We ran r2SCAN on the (010) facet of PtNiGe₂ (P2₁/c, no. 14) (11.9 Å thick layer) and found that its work function is 4.79 eV. We ran PBEsol on the (010) surface of TaNbSb2 (Imm2) (9.3 Å film) and found that its work function is 4.63 eV. We ran LDA on the (100) surface of ThCu2Si2 (I4/mmm) (8.2 Å film) and found that its work function is 4.28 eV. Experimentally, TaS2 (P63/mmc) has a work function of 5.6 eV. We ran PBE+D3(BJ) on a 2D form of 3R-tantalum disulfide (R3m, no. 160) (3-layer) and found that its work function is 5.97 eV.